| Crystal | Symmetry | Case | Method | Bulk modulus [GPa] | expt. |
|---|---|---|---|---|---|
| magnesium tin nitride (MgSnN2) | No. 156 | - | DFT (r2SCAN) | 126 | - |
| gallium arsenide (GaAs) | No. 194 | - | DFT (r2SCAN) | 82 | GaAs (cubic, F-43m): bulk modulus = 75 GPa |
| Mg2AlGa3O8 | R-3m | - | SevenNet-l3i5 (machine-learned potential) | 166 | - |
| nickel silicide (NiSi) | No. 198 | keeping the RuSi lattice | MACE-MPA-0 (machine-learned potential) | 62 | unstrained NiSi (P213): bulk modulus = 161 GPa (powder, diamond anvil cell XRD at room temperature) |
| Ti5SiN8 | No. 216 | - | SevenNet-0+D3(BJ) (machine-learned potential) | 243 | - |
| face-centered cubic Rh | - | - | DFT (LDA) | 319 | bulk modulus = 282 GPa (fcc) |
| antiperovskite Sc3InC | Pm-3m | - | DFT-PBEsol | 106 | - |
| aluminum boride (AlB2) | No. 191 | - | DFT-PBEsol | 192 | bulk modulus = 170 GPa |
| indium scandium oxide (InScO3) | No. 221 | - | DFT-PBE | 124 | - |
| LiMg2Ag | Fm-3m | - | r2SCAN+D3(BJ) | 52 | - |
| Ti4CoAl7 intermetallic | No. 44 | - | EAM (force field) | 72 | - |
| Bi2RuTiO6 | R-3 | - | MACE-MPA-0 (machine-learned potential) | 114 | - |
| Na4PtPd intermetallic | No. 166 | - | PET-OMat-S (machine-learned potential) | 21 | - |
| AlBP2 | No. 160 | - | r2SCAN+D3(BJ) | 111 | - |
| titanium phosphide (TiP) | No. 225 | - | PET-OMAD-S (machine-learned potential) | 145 | - |
| Na2HCl | No. 166 | - | DFT-PBEsol | 24 | - |
| GaScO3 | R-3c | - | WC | 161 | - |
| body-centered cubic Li | - | - | DFT (r2SCAN) | 13 | bulk modulus = 11.6 GPa (bcc, 298 K) |
| Ti6GaSn intermetallic | No. 187 | - | PET-OMat-S (machine-learned potential) | 114 | - |
| Ga2AlPAs2 | No. 5 | - | MACE-MPA-0 (machine-learned potential) | 78 | - |
| marcasite-type RuP2 | No. 58 | - | DFT (LDA) | 208 | - |
| 2H-CuGaO2 | No. 194 | - | DFT (LDA) | 173 | CuGaO2 (delafossite, R-3m): bulk modulus = 202 GPa (powder) |
| α-Ti | P63/mmc | - | SevenNet-l3i5 (machine-learned potential) | 118 | bulk modulus = 107.3 GPa (α (hcp), 298 K, derived from measured elastic constants) |
| Zn2SnGeO6 | No. 146 | - | MACE-MPA-0 (machine-learned potential) | 184 | - |